{"formula": "SnFe₂PbO₆", "sg": "No. 146", "case": "-2.4% axial strain in the [0001] direction", "xc": "GGA-PBEsol", "a [Å]": 5.417, "unit-cell parameter c [Å]": 13.76, "ρ [g/cm^3]": 7.602, "mean nearest-neighbour (NN) spacing [Å]": 2.004, "shortest Pb–neighbor distance in the first coordination shell [Å]": 2.408, "longest Pb bond length in the first coordination shell [Å]": 2.581}
{"formula": "Al₃InB₂N₆", "sg": "No. 156", "xc": "PET-MAD-S 1.6 (machine-learned potential)", "atomic volume [Å3/atom]": 9.7}
{"formula": "WRu2Co3", "sg": "P3m1", "xc": "MACE-MPA-0 (machine-learned potential)", "E_form [eV/atom]": 0.17}
{"formula": "GaInZn₃O₆", "sg": "No. 160", "case": "+2% axial strain in the [0001] direction", "xc": "GGA-PBE", "ΔE vs. the undeformed cell [meV/atom]": 2.473, "σ (uniaxial, tension positive) [GPa]": 3.442}
{"formula": "Mo₃WS₄Se₄", "sg": "No. 156", "case": "strained +5.4% in shear between [112̄0] and [11̄00]", "xc": "PBE+D3(BJ)", "ΔE vs. the undeformed cell [meV/atom]": 13.97, "shearing stress [GPa]": 4.467}
{"formula": "TiSiN₂O", "sg": "No. 9", "xc": "MACE-MPA-0 (machine-learned potential)", "lowest optical-branch frequency at the BZ center (negative for an imaginary mode) [cm^-1]": 101.8}
{"formula": "ScAl3C3", "sg": "P63/mmc", "xc": "r2SCAN meta-GGA", "atomic volume [Å3/atom]": 11.6, "observed": "volume = 11.68 Å³/atom (diffraction)"}
{"formula": "Sn₂SSe", "sg": "No. 74", "xc": "GGA-PBE", "E_form [eV/atom]": -0.41}
{"formula": "BaSi₂", "sg": "No. 191", "case": "under 0.5 GPa pressure", "xc": "PW91+SOC", "density of states within about 0.2 eV of the Fermi energy [states/eV per atom]": 0.583}
{"formula": "CuNa₃I₄", "sg": "No. 166", "case": "under 0.5 GPa pressure", "xc": "PBEsol+U", "calculated min. direct gap [eV]": 2.892}
{"formula": "SnHfZn₂O₆", "sg": "No. 146", "case": "strained +4.5% in shear between [0001] and [112̄0]", "xc": "r2SCAN meta-GGA", "calculated VBM–CBM gap [eV]": 3.08}
{"formula": "CaB₂SnO₆", "sg": "No. 148", "case": "under 4 GPa pressure", "xc": "GGA-PBE", "calculated min. direct gap [eV]": 4.349}
{"formula": "CsCl-type PdLi", "sg": "Pm-3m", "xc": "GGA-PBEsol", "a [Å]": 2.954, "ρ [g/cm^3]": 7.305, "mean nearest-neighbour (NN) spacing [Å]": 2.558, "shortest Li–neighbor distance in the first coordination shell [Å]": 2.558, "longest Li bond length in the first coordination shell [Å]": 2.558, "observed": "a = 2.986 Å (diffraction)"}
{"formula": "Ba₂PCl", "sg": "No. 166", "xc": "PET-OMat-S (machine-learned potential)", "atomic volume [Å3/atom]": 36.4, "observed": "volume = 35.15 Å³/atom (diffraction)"}
{"formula": "NaFe2S4", "sg": "P2/m", "xc": "GGA-PBEsol", "net magnetization [μB per atom]": 0.43}
{"formula": "Ge₂SbGaSe₅", "sg": "No. 156", "xc": "rev-vdW-DF2", "E_form [eV/atom]": -0.30}
{"formula": "NiPtSi₂", "sg": "No. 31", "case": "+1.5% axial strain in the [010] direction", "xc": "PET-OMAD-S (machine-learned potential)", "atomic volume [Å3/atom]": 13.5}
{"formula": "Al₂BiLuO₆", "sg": "No. 146", "case": "+2.4% biaxial strain in (0001), no Poisson relaxation", "xc": "GGA-PBEsol", "electron effective mass m* [m_e]": 0.45}
{"formula": "NiRuGe₂", "sg": "No. 4", "case": "ε_biax = -1.5% in the (010) plane", "xc": "GGA-PBE", "longest Ru bond length in the first coordination shell [Å]": 3.046, "(010) out-of-plane strain [%]": 1.929}
{"formula": "NbHf₃O₈", "sg": "No. 38", "xc": "PET-OMat-S (machine-learned potential)", "incompressibility [GPa]": 170}
{"formula": "CoFe₄", "sg": "No. 69", "case": "-1% axial strain in the [010] direction", "xc": "GGA-PBE", "longest Co bond length in the first coordination shell [Å]": 2.454, "mean lateral strain ε_lat [%]": 0.283}
{"formula": "NbYO₄", "sg": "No. 65", "xc": "GGA-PBE", "E_form [eV/atom]": -3.02}
{"formula": "Pd₃Co₅", "sg": "No. 12", "case": "-3% axial strain in the [010] direction", "xc": "MEAM (force field)", "ΔE vs. the undeformed cell [meV/atom]": 9.631, "σ (uniaxial, tension positive) [GPa]": -8.407}
{"formula": "B₄N₃P", "sg": "No. 187", "xc": "r2SCAN+D3(BJ)", "atomic volume [Å3/atom]": 10.7}